{"compound": "anatase HfO2", "method": "DFT (LDA)", "remark": "doubtful", "nearest-neighbor distance averaged over all atoms [angstrom]": 2.034, "unit cell dimension a [angstrom]": 3.946, "length of lattice vector c [angstrom]": 10.40, "⟨dNN⟩ (Hf site, 6-fold coordination) [angstrom]": 2.058}
{"compound": "FeI2", "space_group": "P-3m1", "system": "-4.5% biaxial strain in the (0001) plane", "method": "DFT-PBEsol", "net magnetization [μ_B/atom]": 0.00}
{"compound": "NiAs-type SnCu", "system": "under uniaxial strain of +1% in the [0001] direction, other dimensions fixed", "method": "DFT-PBEsol", "density of states within about 0.2 eV of the Fermi energy [states/eV per atom]": 0.319, "average band velocity magnitude at EF [10⁵ m/s]": 11.19, "E_strained − E_unstrained [meV atom⁻¹]": 1.076, "uniaxial tensile stress (negative in compression) [GPa]": 1.764}
{"compound": "2H-WSe2", "measured": "highest zone-centre phonon = 310 cm⁻¹ (resonant Raman scattering)", "method": "DFT (LDA)", "remark": "without LO-TO splitting", "highest optical phonon frequency at Γ [cm⁻¹]": 311}
{"compound": "Al4TiC4", "space_group": "P-3m1", "system": "+2% strain applied along the [1-100] axis", "method": "PET-OMat-S (machine-learned potential)", "atomic volume [Å^3/atom]": 11.4}
{"compound": "Y2GeSiO7", "space_group": "Cm", "method": "DFT-PBE", "remark": "doubtful", "reciprocal of the direction-averaged inverse hole effective mass [m_e]": 3.253}
{"compound": "WN2", "space_group": "P6_3/mmc", "measured": "WN2 (R-3m): volume = 13.18 Å³/atom (diffraction)", "method": "DFT-PBE", "atomic volume [Å^3/atom]": 9.7}
{"compound": "Cs2AgBiCl6 double perovskite", "space_group": "Fm-3m", "system": "(111) in-plane biaxial strain of -1.2%", "method": "DFT-PBE", "remark": "doubtful", "conduction-band effective mass [m_e]": 0.37}
{"compound": "HfTi4CN4", "space_group": "Imm2", "system": "constrained to the HfZr4CN4 lattice", "method": "DFT (LDA)", "density of states within about 0.2 eV of the Fermi energy [states/eV per atom]": 0.444}
{"compound": "AgLiCl2", "space_group": "R-3m", "system": "-1% strain applied along the [0001] axis", "method": "PBE+D3", "E_strained − E_unstrained [meV atom⁻¹]": 0.217, "uniaxial tensile stress (negative in compression) [GPa]": -0.376}
{"compound": "T1-phase NaNbO3", "space_group": "Cmcm", "system": "-4.5% biaxial strain in the (001) plane", "measured": "unstrained NaNbO3 (Pbcm): band gap = 3.28 eV (approximate)", "method": "HSE06@PBE", "calculated VBM–CBM gap [eV]": 3.66}
{"compound": "CoAu2Cu3", "space_group": "P2/m", "system": "-0.5% biaxial strain in the (001) plane", "method": "DFT-PBE", "density of states within about 0.2 eV of the Fermi energy [states/eV per atom]": 0.587, "spin polarization near EF [%]": -51.59, "largest local magnetic moment (spin contribution) [μB]": 1.649, "E_strained − E_unstrained [meV atom⁻¹]": 0.677, "mean in-plane stress σ∥ (positive = tensile) [GPa]": -1.450}
{"compound": "WMoO6", "space_group": "P2_1/m", "system": "(001) in-plane biaxial strain of +3%", "method": "DFT-PBE", "atomic volume [Å^3/atom]": 15.0}
{"compound": "CdS", "space_group": "P-6m2", "method": "MACE-MPA-0 (machine-learned potential)", "remark": "doubtful: it includes the strain energy of another functional's geometry", "energy difference ΔE with respect to the zincblende phase [meV atom⁻¹]": 278.5}
{"compound": "rock-salt ZrC", "measured": "C44 = 159.3 GPa (rock salt, single crystal), Poisson's ratio = 0.19 (cubic), longitudinal speed of sound = 8.24 km/s (298 K), Debye temperature = 699 K (experimental value quoted from Chang)", "method": "DFT-PBEsol", "c44 [GPa]": 154.2, "νH": 0.211, "polycrystalline P-wave velocity [km s⁻¹]": 8.297, "transverse sound velocity vt of the polycrystalline aggregate [km s⁻¹]": 5.024, "ΘD (elastic) [K]": 707.8}
{"compound": "ScZrCo4", "space_group": "F-43m", "method": "SevenNet-0 (machine-learned potential)", "compression modulus [GPa]": 147}
{"compound": "HfTi3Si4", "space_group": "Pmmm", "system": "(001) in-plane biaxial strain of +3%", "method": "vdW-DF2", "calculated VBM–CBM gap [eV]": 0.00}
{"compound": "BaCd", "space_group": "Pm-3m", "measured": "a = 4.207 Å (CsCl type)", "method": "DFT-PBE", "volumetric mass density [g/cm3]": 5.340, "nearest-neighbor distance averaged over all atoms [angstrom]": 3.695, "unit cell dimension a [angstrom]": 4.267, "⟨dNN⟩ (Ba site, 8-fold coordination) [angstrom]": 3.695}
{"compound": "Zr2NbN3", "space_group": "I4/mmm", "system": "+1% strain applied along the [001] axis", "method": "DFT-PBE", "atomic volume [Å^3/atom]": 11.8}
{"compound": "PbSiSe3", "space_group": "R3m", "method": "rev-vdW-DF2", "atomic volume [Å^3/atom]": 25.3}
{"compound": "BaSrTa2O6", "space_group": "Amm2", "system": "+2.4% strain applied along the [100] axis", "method": "PET-MAD-S 1.6 (machine-learned potential)", "atomic volume [Å^3/atom]": 13.5}
{"compound": "NaSnP", "space_group": "P6_3mc", "system": "(10-10) in-plane biaxial strain of +2%", "method": "AM05", "atomic volume [Å^3/atom]": 26.3}
{"compound": "Fe2Te3", "space_group": "P-31c", "method": "DFT-PBEsol", "density of states within about 0.4 eV of the Fermi energy [states/eV per atom]": 0.944, "spin polarization near EF [%]": -22.84, "largest local magnetic moment (spin contribution) [μB]": 2.055}
{"compound": "Sb4S3Te3", "space_group": "C2/m", "system": "at 3 GPa", "method": "PET-OMat-S+D3(BJ) (machine-learned potential)", "atomic volume [Å^3/atom]": 26.4}